Simulation summary

crystal, space group, system, method, remark, result, measured
Cd4SeTe3, P-4m2, -, r²SCAN, -, Debye temperature from elastic constants 165.7 K, -
monoclinic Al1 Ga2 N3, Cc, -1% uniaxial strain along [100], GGA-PBEsol, -, CBM effective mass 0.22 m_0, -
cubic Ba2 Mo1 O6 Zn1, Fm-3m, -, SevenNet-0 (machine-learned potential), without LO-TO splitting, ω_max(Γ) 757 cm-1, "highest zone-centre phonon = 785 cm⁻¹ (powder, Raman)"
orthorhombic ordered AlP0.25As0.75, Pmm2, -, PBE+D3, doubtful: it includes the strain energy of another functional's geometry, energy relative to the I-42m ordering 0.833 meV per atom, -
monoclinic ordered Ba0.5Ca0.5Si2, P2/m, +1% uniaxial strain along [010], GGA-PBEsol, -, density of states N(E) averaged over approximately E_F ± 0.2 eV 0.204 states/eV per atom, -
orthorhombic B2 Cr1 W1, Amm2, -, LDA, -, maximum first-shell bond length around boron 1.789 Å, -
tetradymite-type Sb2SeTe2, -, -1.5% uniaxial strain along [11-20], PBE+D3(BJ), -, c 29.49 Å; calculated density 6.499 g/cm3; mean nearest-neighbor separation 2.979 Å; d_min(Te–first shell) 2.977 Å; maximum first-shell bond length around tellurium 2.986 Å; mean ε_trans 0.488 %, "unstrained Sb2SeTe2 (tetradymite type, R-3m): a = 4.188, c = 29.937 Å"
orthorhombic Pb1 Se8 Sn3, Cmmm, -, SevenNet-0 (machine-learned potential), doubtful: it relaxed to a cell whose proportions differ from the given one's by over 8%, formation energy per atom -0.1 eV per atom, -
tetragonal ordered W0.75Mo0.25O3, P4, -1.5% biaxial strain in the (001) plane, MACE-MPA-0 (machine-learned potential), -, V/N 14 Å^3/atom, -
tetragonal O1 Pb1 S1, P4/nmm, -, PBE+D3(BJ), -, density of states N(E) averaged over approximately E_F ± 0.2 eV 0.752 states/eV per atom, -
trigonal C1 Mo1 N1 Ti1, P3m1, +1% uniaxial strain along [0001], SCAN, -, density of states N(E) averaged over approximately E_F ± 0.2 eV 0.879 states/eV per atom; mean Fermi velocity ⟨v_F⟩ 2.669 10⁵ m/s, -
orthorhombic Ir2 Nb1 O8 Ti1, Cmmm, at 12 GPa, GGA-PBE, -, V/N 11 Å^3/atom, -